reidite-type HfSiO4, biaxially strained by +2.4% in the (110) plane by MACE-MPA-0 (machine-learned potential) => energy relative to the unstrained cell 12.92 meV/atom, mean in-plane stress, positive in tension 8.370 GPa
NiTa2O6 [C2/m] by GGA-PBEsol => mean distance from the Ta site to its 4 nearest neighbours 1.901 Å
Ba4Zn2BiAsSb2 [Pm, monoclinic] by PET-MAD-S 1.6 (machine-learned potential) => bulk modulus 32 GPa
PbSi5C6 [C222] by GFN1-xTB (tight binding) (remark: without LO-TO splitting) => top optical phonon 741 cm-1
CaRhP [P6_3/mmc, hexagonal] by DFT-LDA => energy of formation -1.02 eV/atom
half-Heusler LiZnAs [F-43m, cubic] by r²SCAN => volume 17.2 Å³/atom
Fe2Pt3Ni [C2/m, monoclinic] by rev-vdW-DF2 => density of states within about 0.2 eV of the Fermi level 0.934 states/eV per atom, spin polarisation near the Fermi level -53.15 %, largest spin moment on one atom 3.027 μB
γ′-Ni3Al, biaxially strained by +2.4% in the (110) plane by GGA-PBEsol => net moment 0.18 μB/atom; vs experiment: unstrained Ni3Al (L12, Pm-3m): saturation moment per atom = 0.0575 μB
Tl2HgSiSe4 [I-42m, tetragonal], under 0.5 GPa pressure by HSE => change in volume -1.896 %
InB3N3P [R3m, rhombohedral] by r²SCAN-L => hole mass (harmonic mean over directions) 0.381 m_e
SnSi5C6 [Pmm2] by r²SCAN => energy of formation -0.12 eV/atom
CdPb2As2 [R-3m, rhombohedral], keeping the CdSn2As2 lattice by rVV10 => density of states within about 0.2 eV of the Fermi level 0.285 states/eV per atom
A15 Ti3Sb by HSE => theoretical band gap 0.00 eV; vs experiment: band gap = 0 eV (A15, a metal, no gap)
Hf3N4 [Fd-3m, cubic] by PET-OMat-S+D3(BJ) (machine-learned potential) => volume 13.1 Å³/atom; vs experiment: Hf3N4 (I-43d): volume = 10.75 Å³/atom (diffraction)
MgPt [P4/mmm, tetragonal] by HSEsol => density of states within about 0.2 eV of the Fermi level 0.172 states/eV per atom
W2Mo2Se7S [P1, triclinic] by rVV10 => volume 21.0 Å³/atom